Simulation summary

1. ZrO2 (P42/nmc, no. 137), -2.4% uniaxial strain along [001]: GW (G₀W₀@PBE) computed smallest direct gap 5.317 eV; vs measured: ZrO2 (tetragonal, P42/nmc): smallest direct gap 5.87 eV (film, nanostructure, 5 nm layers in Al2O3 nanolaminate, Al2O3 absorption subtracted, optical transmission and reflection)
2. InGaSe2, atomically thin sheet, -0.75% biaxial strain in its plane: HSE06+D3(BJ) computed smallest direct gap 2.708 eV
3. zinc blende BeO: GW (G₀W₀@PBE) computed smallest direct gap 10.13 eV; vs measured: BeO (P63mc): band gap 10.6 eV
4. cubic BaZrO3 (Pm-3m, no. 221), at 9 GPa: DFT-PBE computed smallest direct gap 3.434 eV; vs measured: BaZrO3 (cubic perovskite, Pm-3m) at ambient pressure: smallest direct gap 4.86 eV (UV-visible transmittance)
5. InNbO4 (Cmmm, no. 65), +2% biaxial strain in the (001) plane, other dimensions held: HSE06@PBE computed smallest direct gap 3.890 eV
6. AlH3 (R-3c), +1% uniaxial strain along [0001]: GW (G₀W₀@PBE) computed smallest direct gap 4.289 eV; vs measured: unstrained AlH3 (R-3c): optical gap 3.72 eV (powder, UV-vis diffuse reflectance absorption edge)
7. SrSnS3 (Pnma, no. 62), +4.5% uniaxial strain along [100], other dimensions held: HSEsol (remark: doubtful: the step to a band edge, which was taken from another method's bands, may not hold here) computed smallest direct gap 1.892 eV
8. AlN, +2.4% uniaxial strain along [11-20]: GW (G₀W₀@LDA) computed smallest direct gap 5.647 eV; vs measured: unstrained AlN (adamantine, P63mc): band gap 6.2 eV (300 K)
9. Mg3CdS3Se (Amm2, no. 38): DFT-HSE06 computed smallest direct gap 2.889 eV
10. Lu2Si2O7 (C2/m): DFT-PBEsol computed smallest direct gap 4.611 eV; vs measured: optical gap 7.15 eV (10 K, exciton peak in synchrotron VUV luminescence excitation)
11. MgZn3O4 (I-42m, no. 121): HSE06@PBE computed smallest direct gap 3.004 eV; vs measured: Mg0.25Zn0.75O (alloy, wurtzite, P63mc): band gap 3.8 eV (film, 300 K, optical absorption)
12. Cd2TeSe (P-4m2, no. 115): HSE06@PBE computed smallest direct gap 1.142 eV
13. Mo4SSe6Te (Pm, no. 6), +4.5% uniaxial strain along [010]: HSE06@PBE computed smallest direct gap 1.513 eV
14. LiTaO3 (Pm-3m): HSE06@PBE computed smallest direct gap 4.917 eV; vs measured: LiTaO3 (R3c): smallest direct gap 4.9 eV (298 K)
15. SnSi7C8 (R3m, no. 160): DFT-r2SCAN computed smallest direct gap 2.448 eV
16. Sn2HfZrO6 (R3m, no. 160): GW (G₀W₀@PBE) computed smallest direct gap 3.573 eV
17. Zr3TiO8 (I-42m, no. 121), -2% biaxial strain in the (110) plane: DFT-PBEsol computed smallest direct gap 3.342 eV
18. CsPbSnI5 (Fmmm): DFT-PBE computed smallest direct gap 1.773 eV
19. ferroelectric orthorhombic HfO2: MS2 computed smallest direct gap 4.695 eV; vs measured: HfO2 (monoclinic, P21/c): smallest direct gap 5.61 eV (powder, 300 K, diffuse reflectance)
20. Cd2SnSiN4 (Pc, no. 7): WC computed smallest direct gap 0.611 eV
21. MgBrI (P3m1, no. 156): HSE06@PBE computed smallest direct gap 4.184 eV
22. PbSnAs2, sheet: DFT-HSE06 computed smallest direct gap 1.455 eV
23. In2GaAl3P6 (Cm, no. 8), on the lattice of In2GaAl3As6: DFT (LDA) computed smallest direct gap 1.140 eV
24. AuScSn2O6 (Pmm2, no. 25), at 7.5 GPa: GW (G₀W₀@PBE) computed smallest direct gap 1.691 eV
25. CdZnCl4, atomically thin sheet: DFT-HSE06 computed smallest direct gap 5.495 eV
26. ZrSi3O8 (C2): HSE06@PBE computed smallest direct gap 6.970 eV
27. ScInAl2O6 (R3, no. 146), -2% biaxial strain in the (11-20) plane: DFT-HSE06 computed smallest direct gap 5.205 eV
28. LiCdPO4 (I-4, no. 82), +1.6% biaxial strain in the (110) plane: GW (G₀W₀@PBE) computed smallest direct gap 6.016 eV
29. In2Ga2Al3As7 (I-4m2, no. 119): DFT-PBE computed smallest direct gap 0.504 eV
30. K6OBr4 (R-3c): HSE06@PBE computed smallest direct gap 3.247 eV
31. cubic CsPbF3, -0.5% uniaxial strain along [111]: HSE06@PBE computed smallest direct gap 3.284 eV
32. Ge13Si3 (Cm, no. 8): HSE06@PBE computed smallest direct gap 0.698 eV